Lattice constant a: calculated and measured

CuGaC4N4 (P-43m)
- experiment: 5.729 Å (X-ray powder diffraction)
- calculated, HSE06: 5.867 Å
- calculated, r²SCAN: 5.811 Å

cubic Laves phase HfV2
- experiment: 7.35 Å (diffraction)
- experiment: 7.382 Å (polycrystal, 295 K, powder X-ray diffraction)
- experiment: 7.412 Å (diffraction)
- experiment: 7.386 Å (cubic)
- calculated, LDA: 7.133 Å
- calculated, vdW-DF2: 7.43 Å
- calculated, optB86b-vdW: 7.25 Å
- calculated, r²SCAN: 7.291 Å
- calculated, GGA-PBE: 7.318 Å

RhSbSe (P213)
- experiment: 6.176 Å (pyrite type, 298 K, ordered)
- calculated, r²SCAN: 6.224 Å
- calculated, HSE06: 6.18 Å

Rb2PtF6 (P-3m1)
- experiment: 5.96 Å (trigonal)
- experiment: 5.954 Å (298 K, powder X-ray diffraction)
- calculated, GGA-PBEsol: 5.94 Å
- calculated, GGA-PBE: 6.092 Å

Sc2Fe3Si (P63/mmc)
- experiment: 4.962 Å (Mg2Cu3Si type, X-ray diffraction)
- calculated, GGA-PBE: 4.986 Å
- calculated, GGA-PBEsol: 4.905 Å
- calculated, r²SCAN: 5.002 Å

NaBaBi (P-62m)
- experiment: 8.591 Å (diffraction)
- calculated, GGA-PBEsol: 8.56 Å

Sr2Cu3O4Br2 (I4/mmm)
- experiment: 5.489 Å (diffraction)
- calculated, GGA-PBEsol: 5.449 Å

CuFe2O4 (I41/amd)
- experiment: 5.86 Å (tetragonally distorted H1_1 (spinel))
- calculated, GGA-PBEsol: 5.696 Å

PtMn3 (Pm-3m)
- experiment: 3.83 Å
- experiment: 3.836 Å (L1_2)
- experiment: 3.834 Å (γ', ordered Cu3Au type)
- experiment: 3.833 Å (293 K, X-ray powder diffraction)
- calculated, GGA-PBE: 3.641 Å

YNi2Al3 (P6/mmm)
- experiment: 9.02 Å (HoNi2.6Ga2.4 type)
- calculated, r²SCAN: 8.983 Å
- calculated, GGA-PBE: 9.014 Å
- calculated, GGA-PBEsol: 8.937 Å

DyRh2Si2 (I4/mmm)
- experiment: 4.022 Å
- calculated, GGA-PBEsol: 4.018 Å

TmPd2Si2 (I4/mmm)
- experiment: 4.098 Å
- calculated, GGA-PBEsol: 4.095 Å

BaAu2O4 (I41/a)
- experiment: 6.43 Å (single crystal, single-crystal X-ray diffraction)
- calculated, GGA-PBE: 6.574 Å
- calculated, r²SCAN: 6.473 Å
- calculated, LDA: 6.355 Å

pyrite-type CdO2
- experiment: 5.313 Å (cubic)
- experiment: 5.31 Å (cP12)
- experiment: 5.27 Å (pyrite type)
- calculated, r²SCAN: 5.313 Å
- calculated, HSE06: 5.318 Å
- calculated, GGA-PBEsol: 5.315 Å

VFeSb (F-43m)
- experiment: 5.83 Å (half-Heusler)
- experiment: 5.826 Å (polycrystal, 300 K, powder XRD)
- experiment: 5.823 Å (MgAgAs type (half-Heusler))
- calculated, r²SCAN: 5.752 Å
- calculated, GGA-PBE: 5.793 Å
- calculated, GGA-PBEsol: 5.722 Å

TiAu4 (I4/m)
- experiment: 6.485 Å (tI10)
- experiment: 6.46 Å (X-ray diffraction)
- experiment: 6.459 Å (NiMo4 type)
- calculated, r²SCAN: 6.533 Å
- calculated, LDA: 6.417 Å
- calculated, GGA-PBEsol: 6.465 Å
- calculated, GGA-PBE: 6.578 Å